First-principles data

Q: What does PET-MAD-S 1.6+D3(BJ) (machine-learned potential) give for trigonal SnGeSSe$_3$ (P3m1)?
A: The C44 is 8.81 GPa and the Poisson's ratio ν$_H$ in the Hill approximation is 0.306.

Q: What does MACE-MPA-0 (machine-learned potential) give for tetragonal FeMn$_2$Ni (P4/mmm)?
A: The C44 is 142.2 GPa, the Poisson's ratio ν$_H$ in the Hill approximation is 0.166, the longitudinal wave speed c$_L$ in a polycrystal is 5.406 km/s, the S-wave velocity of the polycrystalline material is 3.422 km/s and the Debye temperature from elastic wave velocities is 498.6 K.

Q: What does PET-MAD-S 1.6 (machine-learned potential) give for rhombohedral HfSiC$_2$ (R3m) (remark: doubtful: the cell is unstable against strain in DFT)?
A: The C44 is 29.87 GPa, the Poisson's ratio ν$_H$ in the Hill approximation is 0.328, the longitudinal wave speed c$_L$ in a polycrystal is 5.747 km/s, the S-wave velocity of the polycrystalline material is 2.909 km/s and the Debye temperature from elastic wave velocities is 411.9 K.

Task: estimate the PET-OMAD-S+D3(BJ) (machine-learned potential) result for SbAlSe2Te (R3m) (on the lattice of SbScSe2Te).
Answer: C44 15.89 GPa and Poisson's ratio ν$_H$ in the Hill approximation 0.291

Task: estimate the PET-OMat-S (machine-learned potential) result for YAlN2 (P4/mmm) (on the lattice of YScN2).
Answer: C44 132.8 GPa

Q: What does SevenNet-l3i5 (machine-learned potential) give for tetragonal ThOTe (P4/nmm)?
A: The C44 is 42.66 GPa, the Poisson's ratio ν$_H$ in the Hill approximation is 0.288, the longitudinal wave speed c$_L$ in a polycrystal is 3.553 km/s, the S-wave velocity of the polycrystalline material is 1.937 km/s and the Debye temperature from elastic wave velocities is 229.6 K.

Task: estimate the SevenNet-l3i5 (machine-learned potential) result for tetragonal MnFeCo$_3$Ni$_3$ (P4mm).
Answer: C44 125.9 GPa, Poisson's ratio ν$_H$ in the Hill approximation 0.245, longitudinal wave speed c$_L$ in a polycrystal 5.195 km/s, S-wave velocity of the polycrystalline material 3.017 km/s and Debye temperature from elastic wave velocities 449.1 K

Task: estimate the MS2 result for cubic TaC.
Answer: C44 182.0 GPa, Poisson's ratio ν$_H$ in the Hill approximation 0.233, longitudinal wave speed c$_L$ in a polycrystal 6.678 km/s, S-wave velocity of the polycrystalline material 3.941 km/s and Debye temperature from elastic wave velocities 584.7 K
Experiment gives it a C44 of 190 GPa (B1, single crystal, neutron data), a Poisson's ratio of 0.24 (experiment of Brown et al. 1966) and a Debye temperature of 616 K (NaCl type, calorimetric).

Q: What does rVV10 give for scacchite (MnCl2) (R-3m) (remark: not the ground state)?
A: The C44 is 6.23 GPa, the max. atomic spin moment m$_s$ is 4.374 μB and the Poisson's ratio ν$_H$ in the Hill approximation is 0.301.

Q: What does PBEsol+D4 give for trigonal Te (P3$_1$21)?
A: The C44 is 54.73 GPa, the Poisson's ratio ν$_H$ in the Hill approximation is 0.238, the longitudinal wave speed c$_L$ in a polycrystal is 3.428 km/s, the S-wave velocity of the polycrystalline material is 2.010 km/s and the Debye temperature from elastic wave velocities is 211.5 K.
Measurements on it find a C44 of 32.7 GPa (single crystal), a Poisson's ratio of 0.33 (hexagonal), a longitudinal speed of sound of 2610 m/s, a transverse speed of sound of 1.41 km/s (polycrystal, 98% dense, ultrasonic pulse-echo) and a Debye temperature of 153 K (low-temperature value).

Task: estimate the PET-MAD-S 1.6 (machine-learned potential) result for tetragonal ZnLa$_4$HgSe$_8$ (I$\bar{4}$).
Answer: C44 14.41 GPa

Q: What does PET-MAD-S 1.6+D3(BJ) (machine-learned potential) give for trigonal Sb$_2$STe$_2$ (P3m1)?
A: The C44 is 21.48 GPa and the Poisson's ratio ν$_H$ in the Hill approximation is 0.252.